DFT results

Q: What does HSE06 give for AlScTa2O8 (P2) (+3% uniaxial strain along [001])?
A: The calculated band gap is 4.98 eV.

Q: What does PBEsol give for tetragonal HfRuVN3 (#107)?
A: The density of states within about 0.2 eV of the Fermi level is 0.750 states/eV per atom, the spin polarisation near the Fermi level is 35.67 % and the largest spin moment on one atom is 0.554 μB.

Q: What does r2SCAN+rVV10 give for orthorhombic MoW3S8 (#44) (under biaxial strain of -3% in the (010) plane)?
A: The volume is 17.2 Å³ per atom.

Task: estimate the GFN1-xTB (tight binding) result for SnGeSi4 (P3m1) (+0.75% uniaxial strain along [1-100]).
Answer: energy relative to the unstrained cell 0.339 meV/atom and uniaxial stress, positive in tension 0.633 GPa

Task: estimate the WC result for ZnSiN2 (P3m1) (+0.5% uniaxial strain along [0001]).
Answer: energy relative to the unstrained cell 0.244 meV/atom and uniaxial stress, positive in tension 1.787 GPa

Task: estimate the PW91 result for monoclinic Pd2Ni2SiGe3 (#6).
Answer: volume 15.0 Å³ per atom

In experiments on CsBr (Pm-3m), the band gap is 7.3 eV.
Task: estimate the HSE06@PBE result for rock-salt cesium bromide.
Answer: calculated smallest direct gap 5.557 eV

Q: What does r2SCAN give for Ti3Nb3C4 (P-3m1)?
A: The volume is 12.8 Å³ per atom.

Task: estimate the TPSS result for orthorhombic Mg2CdPb (#25) (under biaxial strain of -3% in the (100) plane) (remark: doubtful: the k-mesh, or the interpolation on it, may be too coarse).
Answer: density of states within about 0.2 eV of the Fermi level 0.401 states/eV per atom and mean Fermi velocity 9.459 10⁵ m/s

Q: What does PBE give for orthorhombic GeHf2O6 (#21) (under biaxial strain of +1.5% in the (100) plane)?
A: The lattice constant a is 5.915 Å, the lattice constant b is 10.28 Å, the lattice constant c is 6.629 Å, the density is 4.332 g/cm³, the mean distance to the nearest neighbour is 1.843 Å and the shortest distance from Ge to its first shell of neighbours is 1.762 Å.

Task: estimate the LDA result for PbCdS2O6 (Pm).
Answer: volume 12.6 Å³ per atom

Task: estimate the LDA result for rhombohedral Cd2AsCl (#160).
Answer: energy of formation -0.35 eV per atom

Task: estimate the PBEsol result for cubic BaZrO3 (BZO) (#221) (at the lattice parameters of BaMoO3).
Answer: mean distance to the nearest neighbour 2.172 Å and mean distance from the Zr site to its 6 nearest neighbours 2.006 Å

Task: estimate the PBEsol result for monoclinic YNbO4 (yttrium niobate) (#4) ((001)-plane biaxial strain: -3%, cell clamped out of plane).
Answer: hole mass (harmonic mean over directions) 2.303 m_e, energy relative to the unstrained cell 30.90 meV/atom and mean in-plane stress, positive in tension -14.34 GPa

Q: What does optB86b-vdW give for hexagonal WS2 (tungsten disulphide) (#194) ((0001)-plane biaxial strain: +2.4%, cell clamped out of plane)?
A: The energy relative to the unstrained cell is 17.95 meV/atom and the mean in-plane stress, positive in tension is 6.521 GPa.

Q: What does r2SCAN+rVV10 give for cubic Mn2PdAu (#225) (remark: not the ground state)?
A: The bulk modulus is 140 GPa.

Task: estimate the PBEsol result for orthorhombic Pt5NiGe3Si (#38) (uniaxial strain ∥ [100]: -3%, transverse dimensions constant).
Answer: density of states within about 0.2 eV of the Fermi level 0.410 states/eV per atom, energy relative to the unstrained cell 16.30 meV/atom and uniaxial stress, positive in tension -11.93 GPa

Task: estimate the RPBE result for rhombohedral Ca2LaRuO6 (#148) (at the lattice parameters of Ba2LaRuO6).
Answer: net moment 0.30 μB per atom

Q: What does PBE give for orthorhombic Ba2ZnBiSb (#46) (under biaxial strain of +1.2% in the (100) plane)?
A: The volume is 38.5 Å³ per atom.

Q: What does r2SCAN+D4 give for orthorhombic Cs2Tl2Br3Cl3 (#42) (-1.6% uniaxial strain parallel to [010])?
A: The mean electron mass is 0.27 electron masses.

Q: What does MACE-MPA-0 (machine-learned potential) give for tetragonal Ba2ZrTiO6 (#123) (+0.8% uniaxial strain parallel to [001])?
A: The energy relative to the unstrained cell is 0.663 meV/atom and the uniaxial stress, positive in tension is 1.833 GPa.

Q: What does revPBE give for hexagonal HfN (hafnium mononitride) (#186)?
A: The density of states within about 0.2 eV of the Fermi level is 0.663 states/eV per atom and the mean Fermi velocity is 4.305 10⁵ m/s.

Q: What does PBE give for trigonal Hg2AsCl (#156)?
A: The density of states within about 0.2 eV of the Fermi level is 0.175 states/eV per atom.

Task: estimate the PET-OMAD-S (machine-learned potential) result for hexagonal PtAu (#187) (under biaxial strain of +0.75% in the (0001) plane).
Answer: energy relative to the unstrained cell 1.705 meV/atom and mean in-plane stress, positive in tension 2.284 GPa